Calculated properties

CoAg₂SnTe₄ (I-42m)
functional: PBEsol
remark: not the ground state
calculated band gap: 0.00 eV

LuScS2F2 (Imma)
functional: LDA+SOC
calculated band gap: 0.69 eV

Ta₄NbW (C2/m), +0.8% (010) biaxial strain
functional: HSE06
calculated band gap: 0.00 eV

CaYPt₄Zn₂ (P-6m2)
functional: BLYP
calculated band gap: 0.00 eV

MgCd4SeS4 (I-4)
functional: evGW0@PBEsol
calculated band gap: 2.32 eV

Sc₂AlN₃ (C2/m), shear strain of +2.25% between the [010] and [100] directions
functional: LDA
calculated band gap: 0.25 eV

Ta₂Ti₃Mn (R-3m)
functional: HSEsol
calculated band gap: 0.00 eV

AlP₃ (R-3m)
functional: rSCAN
calculated band gap: 0.00 eV

Na2BeGeSe3S (P1), -0.75% biaxial strain in the (001) plane
functional: HSE06
calculated band gap: 3.22 eV

KMgCuS₂ (P2/c)
functional: HSE06
calculated band gap: 3.73 eV

MgRhZn (Amm2), +1% biaxial strain in the (100) plane
functional: r2SCAN+rVV10
calculated band gap: 0.00 eV

Ti₃GaN (Pm-3m)
functional: PBEsol+DMFT
calculated band gap: 0.00 eV

TiSe₂ (P2₁/m)
functional: HSE06
remark: doubtful: it relaxed to a cell whose proportions differ from the given one's by over 8%
calculated band gap: 0.45 eV
observed: TiSe2 (1T, normal state (1x1x1), P-3m1): band gap = 0.07 eV (300 K, earlier equilibrium experiments)

V₄GaSiN₂ (P-6m2)
functional: HSE12
calculated band gap: 0.00 eV

BaCO3 (R3m), -1% biaxial strain in the (0001) plane
functional: HSE06
calculated band gap: 6.27 eV

MgGeP2 (I-42d), +2% biaxial strain in the (100) plane
functional: HISS+SOC
calculated band gap: 2.47 eV
observed: unstrained MgGeP2 (sphalerite, F-43m): band gap = 2.0 eV

PbZn₃S₂Se₂ (Pm), with the lattice vectors of HgZn₃S₂Se₂
functional: LDA
calculated band gap: 0.63 eV

Ga₂AlN₃ (P3m1), at p = 10 GPa
functional: WC
calculated band gap: 2.55 eV
observed: Ga2AlN3 (alloy, P63mc): band gap = 4.09 eV (film, photoluminescence peak)

BaSrPdAg (Amm2), +2% (001) biaxial strain
functional: HSE06
calculated band gap: 0.00 eV

full-Heusler ScNi₂Sn
functional: HSE06
calculated band gap: 0.00 eV

Eu2PdPtGe6 (Amm2)
functional: HSE06
calculated band gap: 0.00 eV

Sr4As2HBr (R-3m)
functional: PBEsol
calculated band gap: 1.40 eV

Si₇C (I-42m)
functional: sX-LDA
calculated band gap: 0.65 eV

PtSeSO₈ (Cm), +1.6% (010) biaxial strain
functional: HISS
calculated band gap: 4.54 eV